DFT results

* orthorhombic LiCaVO4 (space group Imma): DFT-r2SCAN total magnetic moment per atom 0.00 μ_B/atom
* Ca2Tl8N (space group P-3m1): r2SCAN+rVV10 formation enthalpy -0.30 eV/atom
* cubic Cs2TeF6 (space group Fm-3m): r2SCAN+rVV10 total magnetic moment per atom 0.00 μ_B/atom
* tetragonal Y4Pd2CuAu (space group I4/mmm): DFT-r2SCAN total magnetic moment per atom 0.00 μ_B/atom
* hexagonal Ra3Pd2AgHg3 (space group P-62m): DFT-r2SCAN volume per atom 29.8 Å³/atom
* cubic ZrAl3: DFT-r2SCAN formation enthalpy -0.50 eV/atom; vs experimental value: ZrAl3 (D023 tetragonal (tI16), I4/mmm): formation enthalpy -206.4 kJ/mol (298 K, solution calorimetry in liquid Al)
* cubic Rh2TiGa (space group Fm-3m): DFT-r2SCAN density ρ 9.56 g/cc, ΔE vs. competing phases 36 meV atom⁻¹, cohesive energy 5.52 eV/atom, electronic DOS g(E_F) 0.73 per eV per atom
* PbZr(PO4)2 (space group I-4m2): DFT-r2SCAN elastic shear modulus 42 GPa, E-modulus 116 GPa
* trigonal Sc2SCl2 (space group P-3m1), wavelength: 633, thickness: 10: DFT-PBEsol b* -4, chroma 4, integrated solar absorptance A_sol of an optically flat surface 47 %, light transmittance τ_v for a 10-nm-thick layer 48 %, hyperbolic window width ΔE 1.14 eV
* tetragonal Ru2VGa (space group I4/mmm): DFT-r2SCAN density ρ 10.06 g/cc, ΔE vs. competing phases 19 meV atom⁻¹, cohesive energy 5.56 eV/atom, electronic DOS g(E_F) 0.11 per eV per atom
* orthorhombic Ca2MgPN (space group Pmm2): DFT-r2SCAN density ρ 2.66 g/cc, cohesive energy 3.92 eV/atom
* orthorhombic KAlHF3 (space group Pmmm): DFT-HSE06 calculated smallest valence-to-conduction band separation at the same k-point 8.36 eV